cubic Fr₂NaTlF₆ (space group Fm3̄m, cubic) | PET-MAD-S 1.6 (machine-learned potential) | longitudinal wave speed c_L in a polycrystal 3.284 km/s | transverse elastic wave velocity in the polycrystal 1.770 km/s | θ_D from the mean sound velocity 221.7 K
orthorhombic InGa₂SbAs₂ (space group Imm2, orthorhombic) | PET-OMAD-S (machine-learned potential) | Voigt–Reuss–Hill shear modulus 26.10 GPa | modulus of elasticity (Hill average) 67.37 GPa | Hill-averaged Poisson ratio 0.291 | empirically predicted hardness H_V 3.941 GPa | longitudinal wave speed c_L in a polycrystal 4.004 km/s | transverse elastic wave velocity in the polycrystal 2.175 km/s
orthorhombic CuSn₄ (space group Ccce, orthorhombic), +2% [010] uniaxial strain, lateral dimensions fixed | vdW-DF3-opt1 | calculated electronic band gap 0.00 eV
Cd5Se3Te2 (space group R3m), +1.5% uniaxial strain along [0001] | DFT-HSE06 | calculated lowest direct band-gap energy E_dir 0.917 eV | strain energy per atom 1.278 meV atom⁻¹ | σ_uniaxial (tensile > 0) 0.878 GPa; vs experiment: CdSe0.6Te0.4 (hexagonal, P63mc): band gap = 1.55 eV (film, optical absorption)
cubic Sc₃AlN₄ (space group Pm3̄m, cubic), at p = 6 GPa | DFT-HSE06 | a 4.373 Å | density 4.325 g/cm3 | average nearest-neighbor distance ⟨d_NN⟩ 2.187 Å | minimum first-shell coordination distance d_min of N 2.187 Å | distance from nitrogen to the furthest atom in its first coordination sphere 2.187 Å | ΔV/V_0 -2.515 %
orthorhombic LaTaNbIr₂ (space group F222, orthorhombic) | OFR2 | DOS within ~0.4 eV of E_F 0.623 states/eV per atom | mixing energy relative to LaTa₂Ir₂ and LaNb₂Ir₂ in the I4/mmm structure 0.839 meV atom⁻¹
Sr2HfPtO6 (space group C2/m) | DFT-r2SCAN | E_form -2.70 eV per atom
δ-GaSe (space group P63mc), +1% uniaxial strain along [11-20] | RS-DDH | calculated electronic band gap 1.80 eV; vs experiment: GaSe (P63mc): band gap = 3.0 eV (film, 2 layers, 77 K, scanning tunnelling spectroscopy)